When SnMn₃ (P6₃/mmc) is calculated with r2SCAN, the maximum spin magnetic moment on a single atom is 2.807 Bohr magnetons. Experimentally, it has an ordered moment of 3 μB (for Mn, by neutron diffraction).

When Co₂Mo (Fd3̄m) is calculated with MACE-MPA-0 (machine-learned potential), the V/N is 12.0 Å3/atom.

We ran r2SCAN on Si2CGe (R3m) (remark: doubtful: it includes the strain energy of another functional's geometry) and found that its heat of formation is 0.38 eV atom⁻¹.

When the (11-20) surface of PtCuAl3 (P3m1) (4.2 Å film) is calculated with LDA, the calculated energy band gap is 0.00 eV.

We ran PBE on Sc substituting for Sn in CdSnSb2 (R3m) (1 in 7) and found that its density of electronic states g(E) within roughly 0.4 eV on either side of the Fermi level is 0.274 states/eV per atom.

We ran PBE on a neutral Bi antisite on the Tl site in thallium bismuth disulfide (TlBiS₂) (R3̄m) (28-atom simulation cell, +1.5% equibiaxial strain parallel to (0001)) (remark: doubtful) and found that its total magnetic moment per cell is 0.243 Bohr magnetons and its maximum spin magnetic moment on a single atom is 0.050 Bohr magnetons.

We ran r2SCAN on In₆P₂As₃Sb (Cm) and found that its heat of formation is -0.34 eV atom⁻¹.

When a (112̄0)-oriented CrAgSeTe surface (R3m) (6.5 Å thick film) is calculated with PBEsol, the specific surface energy is 0.30 J m-2.